Computed values

| compound | symmetry | system | theory | remark | result | experimental value |
|---|---|---|---|---|---|---|
| NbAsP | #12 | (100) face, film 12.1 angstroms in thickness | DFT-PBEsol | - | WF 4.81 eV | - |
| Hg2STe | #115 | neutral V_Hg center, in-plane strain: -0.5% biaxial, plane: (001), cell size: 32 atoms, μ_i = μ_i(pure element) | DFT-PBE | - | formation enthalpy 1.47 eV | - |
| Li2TaSbO6 | R-3 | (11-20) surface, 10.3 Å film | DFT-PBEsol | - | average nearest-neighbor distance ⟨d_NN⟩ 1.931 Å; film thickness t from the outermost nuclear positions 9.596 Å; closest atom–atom distance 1.791 Å | - |
| In2TeSe | #123 | neutral V_Te center, 32-atom host supercell, chemical potentials taken from the elemental phases | DFT-PBEsol | doubtful: it includes the strain energy of another functional's geometry | formation enthalpy 1.26 eV | - |
| ZnGa2S4 | - | Cu_Zn center in a sheet, site fraction 1/4 | r2SCAN+D4 | doubtful | total magnetization of the cell 1 Bohr magnetons; largest atomic spin magnetic moment 0.390 Bohr magnetons | - |
| Hg4ZnTe5 | R3m | (11-20) surface, 6.8 Å film | DFT-PBEsol | - | conduction band minimum below the vacuum level 4.07 eV | - |
| GaAlO3 | #155 | Zr_Al center, site fraction 1/8 | DFT (LDA) | - | calculated widest DOS gap near the Fermi level E_F 3.311 eV; calculated energy of the lowest unoccupied state relative to the highest occupied state 0.000 eV | GaAlO3 (alloy, R-3c): band gap 6.45 eV (film, XPS energy-loss onset) |
| GaInO3 | #161 | (11-20) face, film 7.9 angstroms in thickness | DFT-r2SCAN | - | conduction band minimum below the vacuum level 5.23 eV | - |
| AlSb | P3m1 | neutral H interstitial, under +2.25% of biaxial strain in the (0001) plane, 36-atom cell, Sb-rich | DFT-r2SCAN | doubtful: it includes the strain energy of another functional's geometry | formation enthalpy 1.55 eV | - |
| CoP2 | #14 | (100) face, film 10.1 angstroms in thickness | DFT-r2SCAN | - | conduction band minimum below the vacuum level 5.18 eV | - |
| TiMo3CN | #44 | (010) face, film 8.5 angstroms in thickness | DFT-PBE | - | WF 3.68 eV | - |
| TiSi2TaC4 | #156 | P_Si center (site 1 of 2), 25% P-doped | SCAN | - | average DOS within approximately ±0.4 eV of the Fermi level 0.331 states/eV per atom | - |